Computed values

Formula & Symmetry & System & Functional & Remark & Result & experimental value \\
\hline
S & No. 152 & - & DFT (PBEsol) & without LO-TO splitting & highest zone-center phonon 473 cm⁻¹ & S (orthorhombic (rhombic), Fddd): highest zone-centre phonon = 477 cm⁻¹ (100 K, Raman-active Ag internal mode, Raman scattering) \\
PtPdSe4 & P21/c & at 1.5 GPa & rev-vdW-DF2 & - & calculated band gap 0.00 eV & - \\
MoSeTe & No. 187 & - & DFT-LDA & - & hole mass (harmonic mean over directions) 0.738 m_e; shear modulus (Hill average) 39.81 GPa; Young's modulus (Hill average) 94.95 GPa; elastic constant C11 170.6 GPa; elastic constant C12 39.78 GPa & - \\
Au2AgInSn intermetallic & No. 187 & - & DFT (PBE) & - & volume 23.3 Å³ per atom & - \\
Sn2TiGeS4Se4 & C2 & on the lattice of Sn2SiGeS4Se4 & DFT (PBEsol) & - & calculated band gap 0.97 eV & - \\
Pt & No. 225 & - & DFT (PBE) & - & density of states within about 0.2 eV of the Fermi level 1.896 states/eV per atom; mean Fermi velocity 4.063 10⁵ m/s; shear modulus (Hill average) 54.36 GPa; Young's modulus (Hill average) 152.1 GPa; elastic constant C11 306.6 GPa; elastic constant C12 221.0 GPa & shear modulus = 64.1 GPa, Young's modulus = 168 GPa (isotropic), C11 = 347 GPa (fcc), C12 = 251 GPa (fcc) \\
tungsten aluminum nitride (WAlN2) & No. 156 & -1.5% (0001) biaxial strain & DFT (PBE) & - & calculated band gap 0.00 eV & - \\
InGa2Sb3 & I-4m2 & - & DFT-LDA & doubtful & elastic constant C44 35.27 GPa; Poisson's ratio (Hill average) 0.274; Vickers hardness (empirical estimate) 4.192 GPa; longitudinal speed of sound in a polycrystal 3.932 km/s; transverse speed of sound in a polycrystal 2.194 km/s; elastic Debye temperature 234.8 K & - \\
SrMn2SbBi & P3m1 & - & DFT-LDA & - & volume 25.2 Å³ per atom & - \\
O2Si & No. 63 & - & DFT (PBEsol) & - & electron effective mass 0.62 electron masses & O2Si (amorphous): electron mass = 0.5 m_e (film, tunnelling effective mass, thermally grown thin oxide, Fowler-Nordheim tunnelling) \\
ordered Mo0.75W0.25S2 & No. 44 & - & DFT-LDA & doubtful & electron effective mass 0.54 electron masses & - \\
ordered Ba0.5Sr0.5TiO3 & No. 225 & +2.4% (110) biaxial strain & CHGNet 0.3.0 (machine-learned potential) & - & volume 13.1 Å³ per atom & - \\
tungsten manganese cobalt phosphide (WMnCo2P2) & No. 31 & - & MACE-MPA-0 (machine-learned potential) & without LO-TO splitting & highest zone-center phonon 412 cm⁻¹ & - \\
manganese tin carbide (Mn3SnC) & No. 221 & - & LAK & - & magnetic moment 1.76 μB per atom & saturation moment per atom = 0.234 μB (cubic antiperovskite, powder, 5 K, SQUID magnetization) \\
TiTaAl6 & C2/m & - & WC & doubtful: it includes the strain energy of another functional's geometry & formation energy -0.37 eV per atom & - \\
BeNi intermetallic & No. 221 & +0.8% (001) biaxial strain & LAK & - & density of states within about 0.2 eV of the Fermi level 0.440 states/eV per atom; mean Fermi velocity 4.531 10⁵ m/s; energy relative to the unstrained cell 0.653 meV/atom; mean in-plane stress, positive in tension 1.573 GPa & - \\
face-centered cubic Pd & - & - & GFN1-xTB (tight binding) & - & shear modulus (Hill average) 8.46 GPa; Young's modulus (Hill average) 24.90 GPa; elastic constant C11 151.0 GPa; elastic constant C12 148.5 GPa; elastic constant C44 22.55 GPa; Poisson's ratio (Hill average) 0.472 & shear modulus = 46.1 GPa (fcc), Young's modulus = 117 GPa (cold worked), C11 = 227.1 GPa (single crystal, 300 K), C12 = 176 GPa (fcc, 298 K), C44 = 71.2 GPa (fcc, 0 K), Poisson's ratio = 0.39 (polycrystal, 295 K) \\
tantalum vanadium carbide (Ta2VC3) & No. 71 & +2.4% biaxial strain parallel to (100), zero out-of-plane strain & DFT (PBE) & - & density of states within about 0.2 eV of the Fermi level 0.454 states/eV per atom & - \\
orthorhombic ZnSiN2 & Pna21 & +1.5% uniaxial strain along [100], other dimensions held & DFT (r2SCAN) & - & electron effective mass 0.33 electron masses & - \\
cubic AlBiO3 & - & - & LAK & doubtful: it includes the strain energy of another functional's geometry & formation energy -2.21 eV per atom & - \\
chromium tungsten vanadium nitride (Cr2WVN4) & No. 156 & - & DFT (r2SCAN) & - & density of states within about 0.4 eV of the Fermi level 0.547 states/eV per atom & - \\
RhCoCu4Al6 intermetallic & No. 10 & - & SevenNet-l3i5 (machine-learned potential) & - & formation energy -0.34 eV per atom & - \\
barium titanium tin oxide (Ba2TiSnO6) & No. 123 & - & MACE-MPA-0 (machine-learned potential) & - & formation energy -2.76 eV per atom & - \\
lanthanum lutetium aluminum oxide (La2LuAlO6) & No. 148 & - & SevenNet-0+D3(BJ) (machine-learned potential) & - & formation energy -3.53 eV per atom & - \\
Ti3Hf2C2N3 & Cm & -4.5% biaxial strain in the (010) plane, other dimensions held & DFT (PBEsol) & - & mean distance to the nearest neighbour 2.083 Å; shortest distance from N to its first shell of neighbours 2.066 Å; longest distance from N to its first shell of neighbours 2.184 Å & - \\
ordered Hf0.5Zr0.5SnS4 & No. 156 & +0.8% (0001) biaxial strain & DFT-LDA & - & calculated band gap 0.75 eV & - \\
zinc-blende AlAs & No. 216 & -3% (110) biaxial strain & DFT (PBEsol) & - & density 3.840 g/cm³; mean distance to the nearest neighbour 2.415 Å; shortest distance from Al to its first shell of neighbours 2.415 Å; longest distance from Al to its first shell of neighbours 2.444 Å; strain normal to the (110) plane 2.178 % & unstrained AlAs (zincblende, F-43m): density = 3.76 g/cm³ \\
titanium sulfide (TiS2) & - & 2D slab, constrained to the SnS2 lattice & PW91 & - & ionization energy 6.48 eV & - \\
Hf2N2O & No. 15 & -1% (001) biaxial strain & SevenNet-0 (machine-learned potential) & - & energy relative to the unstrained cell 2.795 meV/atom; mean in-plane stress, positive in tension -3.542 GPa & - \\
zinc-blende HgSe & F-43m & +1.2% biaxial strain in the (001) plane & Stillinger-Weber (force field) & - & volume 28.4 Å³ per atom & unstrained HgSe (F-43m): volume = 27.98 Å³/atom (diffraction) \\
CaCoO2 & P4/mmm & -1% uniaxial strain along [100] & DFT (PBE) & - & density of states within about 0.2 eV of the Fermi level 0.765 states/eV per atom; mean Fermi velocity 2.692 10⁵ m/s; spin polarisation near the Fermi level -73.61 %; largest spin moment on one atom 1.666 μB; energy relative to the unstrained cell 0.704 meV/atom; uniaxial stress, positive in tension -1.599 GPa & - \\
ordered Hf0.5Zr0.5N & No. 12 & - & DFT (PBE) & doubtful: it includes the strain energy of another functional's geometry & formation energy -1.84 eV per atom & - \\